First-principles data

Ca₂AgIn₅ (I4/mmm), In_Ag (q = 0), 32-atom cell, from the pure elements by LDA (remark: doubtful: it includes the strain energy of another functional's geometry) → formation energy -0.69 eV
D019 MoCo₃, Sb_Mo, 1 in 6 by LDA → density of states within about 0.4 eV of the Fermi level 1.068 states/eV per atom, net spin moment of the cell 0.006 μB, largest spin moment on one atom 0.000 μB
K₂SrThS₄ (P2/m), Vac_K (q = 0) (site 1 of 2), 48-atom cell by r2SCAN (remark: doubtful) → net spin moment of the cell 0.443 μB, largest spin moment on one atom 0.111 μB
VCuZn₆ (P4/mmm), neutral vanadium on the zinc site (next to 2 Cu, 2 V and 8 Zn), 32-atom cell by optB88-vdW → density of states within about 0.4 eV of the Fermi level 0.466 states/eV per atom
VNi₁₄Ge (P4/mmm) by r2SCAN (remark: doubtful) → lattice constant a 4.966 Å, lattice constant c 6.978 Å
ordered Sn₀.₂₅Ge₀.₁₂₅Si₀.₆₂₅ (P3m1), Si_Ge (q = 0) (site 2 of 2), 64-atom cell by r2SCAN → mean outward shift of the defect site's first shell of neighbours -0.032 Å, largest shift of a host atom 0.038 Å
Hf₂ZrNi (P4/mmm), Au_Ni, 1 in 8 by r2SCAN → lattice constant a 3.199 Å, lattice constant c 7.553 Å, mean distance from the doped site to its 8 nearest neighbours 2.841 Å, change in volume per atom 1.439 %
La₅In₂As (I4/mcm), Vac_La (q = 0) (14-fold site), 32-atom cell by r²SCAN+SOC → density of states within about 0.4 eV of the Fermi level 0.823 states/eV per atom
SrPtGe (P2₁3) by MS1 (remark: doubtful: it includes the strain energy of another functional's geometry) → formation energy -0.94 eV/atom
Sr4Te3S (Pm-3m) by PBEsol+D3(BJ) → electron effective mass 0.33 m_e
FeCoPt2 (I4/mmm), (100) surface, 7.5 Å film by HSE06 (remark: doubtful: it includes the strain energy of another functional's geometry) → surface energy 2.31 J/m2
Ti₂GeN (R-3m), Ga_Ge, 1 in 7 by r2SCAN → lattice constant a 3.027 Å, lattice constant c 19.57 Å, mean distance from the doped site to its 12 nearest neighbours 2.869 Å, change in volume per atom -0.061 %
RhCo (I4₁/amd), (110) slab, 7.7 Å film by HSE06 → work function 4.41 eV
In₂Ga₂Se₃Te (Cm), Se_Te (q = 0), 48-atom cell by rVV10 → calculated gap between filled and empty levels 0.088 eV
PdNi₃B₂ (Fmm2) by TPSS → density of states within about 0.4 eV of the Fermi level 0.595 states/eV per atom
Si5C3 (P3m1), neutral Li interstitial, 32-atom cell, Si-rich by PBEsol → formation energy 0.12 eV
ordered CaGa₁.₅Al₀.₅ (Cm), (010) slab, 4.5 Å film by r²SCAN+D3(BJ) (remark: doubtful) → density of states within about 0.2 eV of the Fermi level 0.788 states/eV per atom
Ti₃Ru₄Al (I4/mmm), (100) slab, 10.7 Å film by SOGGA → work function 4.56 eV
PtTe2 (P63mc), sheet, 4 layers by HSE06+D3(BJ) (remark: doubtful) → work function 4.36 eV [measured: PtTe2 (1T, P-3m1): work function 4.65 eV (single crystal, (001) face, ultraviolet photoelectron spectroscopy)]
InBi4Se7 (P-3m1), neutral Bi vacancy (site 1 of 2), 36-atom cell by r²SCAN+D3(BJ) → mean outward shift of the defect site's first shell of neighbours 0.136 Å, largest shift of a host atom 0.301 Å
GeCr₂VSe₄S₂ (P1) by BEEF-vdW → magnetic moment 0.73 μB/atom
MgLa₂Al (P4/mmm), (110) slab, 5.3 Å film by PET-MAD-S 1.6 (machine-learned potential) → surface energy 0.88 J/m2
ilmenite NiTiO₃ (R-3) by PBEsol+DMFT → largest lasting moment of a d shell in the paramagnet 1.845 μB, largest instantaneous moment of a d shell 1.892 μB
Rh₃Zn (I4/mmm), Zn_Rh (q = 0) (site 1 of 2), 32-atom cell, Zn-rich by HSE06 (remark: doubtful: it includes the strain energy of another functional's geometry) → formation energy -0.20 eV
Tl₃SbAs₂Te₆ (C2/m) by SOGGA → formation energy -0.12 eV/atom
Hf₆ZnSn₂ (P-62m) by HISS → density of states within about 0.2 eV of the Fermi level 0.542 states/eV per atom
Ti2WAl (Fm-3m), (110) surface, 4.5 Å film by PBEsol → density of states within about 0.2 eV of the Fermi level 1.603 states/eV per atom
L12 TaRh3 (Pm-3m), Cr substituting for Rh, 1 in 24 by rMS-RPBEl → density of states within about 0.4 eV of the Fermi level 0.522 states/eV per atom, spin polarisation near the Fermi level 2.40 %, largest spin moment on one atom 2.725 μB
Mg₃YCu₈ (Cm), Vac_Cu (q = 0) (site 4 of 4), 36-atom cell by HSE06 → density of states within about 0.4 eV of the Fermi level 0.376 states/eV per atom
GeS₂ (Fdd2), Pt_Ge (site 2 of 2), 1 in 12 by GAM (remark: doubtful) → calculated widest gap near the Fermi level 0.988 eV [measured: undoped GeS2 (amorphous): optical gap 3.15 eV]
Rh3NiGa2 (P-3m1), (11-20) surface, 6.3 Å film by MACE-MPA-0 (machine-learned potential) → surface energy 1.64 J/m2
Li₃Ba₂TaN₄ (C2/c) by HSE06 → calculated band gap 3.43 eV